DFT results

Crystal, Symmetry, System, Functional, Result, observed
Y6In2O, "Fm-3m, #225", -, DFT-r2SCAN, shear elastic modulus 32 GPa; modulus of elasticity 83 GPa, -
yttrium carbodiimide (Y2(CN2)3), "R-3c, #167", -, DFT-HSE06, computed smallest direct gap 5.34 eV; computed band-gap energy (incl. SOC) 5.25 eV; density 2.77 g cm⁻³; formation energy with respect to competing phases -177 meV per atom, -
Ti2VC3, Immm, -, DFT-r2SCAN, elongation ratio of the Wulff shape 1; Wulff shape flatness 1; average surface energy γ_avg of the Wulff particle 1.535 J/m2; 5 nm particle formation energy -0.696 eV per atom; particle sphericity from the Wulff construction 0.81, -
Ag4TeSe5 (321) surface, "I4/m, #87", -, DFT-r2SCAN, E_vac − E_F 5.32 eV, -
DySnSbO6, "P312, #149", -, DFT-r2SCAN, formation energy per atom -2.36 eV per atom, -
lanthanum chromium triantimonide (LaCrSb3), "Pbcm, #57", -, r²SCAN+rVV10, K_0 67 GPa, "bulk modulus = 79.8 GPa (orthorhombic Pbcm, 300 K, synchrotron powder XRD in diamond anvil cell)"
La27Ir17Au, P1, (-111) surface, DFT-r2SCAN, surface energy γ 0.77 J/m2, -
ZrNi4In (311) surface, "F-43m, #216", nonmagnetic calculation, DFT-PBEsol, surface energy γ 2.10 J/m2, -
GaAsO4, Cmmm, -, DFT-r2SCAN, volume per atom 9.5 Å3/atom, "GaAsO4 (P3121): volume = 13.63 Å³/atom (293 K, diffraction)"
SrCuTe2, P4/nmm, -, DFT-r2SCAN, volume per atom 29.6 Å3/atom, -
CeRu2OsB2, Cmmm, -, DFT-r2SCAN, volume per atom 13.2 Å3/atom, -
Ti5Sn3 (0001) surface, "P6_3/mcm, #193", -, DFT-r2SCAN, surface energy γ 1.51 J/m2, -
Zn2Ta2O7, "C2/m, #12", -, r²SCANh, volume per atom 13.4 Å3/atom, -
Lu16Bi15NbO48 (011) surface, "P1, #1", -, DFT-r2SCAN, surface energy γ 0.69 J/m2, -
alpha-Ta2C, P-3m1, (01-11) surface, DFT-PBEsol, surface energy γ 2.82 J/m2, -
Y3IrO6, "R-3, #148", Be_i defect, "r²SCAN, against HSE06's band edges", position of the defect's donor level below E_CBM 2.93 eV; defect acceptor level above the valence band edge 1.66 eV; deepest defect level measured from the nearest band edge 1.76 eV, -
Zr3TeCl7, "P-3m1, #164", -, DFT-HSE06, computed smallest direct gap 1.86 eV; computed band-gap energy (incl. SOC) 1.11 eV, -
NiMn2S4 (011) surface, "Imma, #74", -, DFT-r2SCAN, E_vac − E_F 5.90 eV, -
CuCdAlS3, "Cm, #8", K_Al defect, "the study of a defect (r²SCAN, along one configuration coordinate)", full width at half-maximum (FWHM) of the defect-related PL band at room temperature 0.19 eV, -
LiHgAsO4, "Cmcm, #63", "neutral V_O defect, at the O-rich extreme", DFT-r2SCAN, ΔE_f 2.35 eV, -
base-centered orthorhombic (BCO) nitinol (110) surface, -, nonmagnetic calculation, DFT-r2SCAN, surface energy γ 2.31 J/m2, -
lithium tellurate (Li2TeO4), "P4_122, #91", -, r²SCAN+D4, K_0 78 GPa, -
Mg3N2, Ia-3, Sb on Mg's site, the study of a defect in HSE06 (with r²SCAN's lattice and size correction), HSE06 depth of the defect's deepest level from the nearer band edge 1.27 eV, -
AgHg2, "I4/mcm, #140", -, DFT-PBEsol, magnetic moment 0.00 Bohr magnetons per atom, -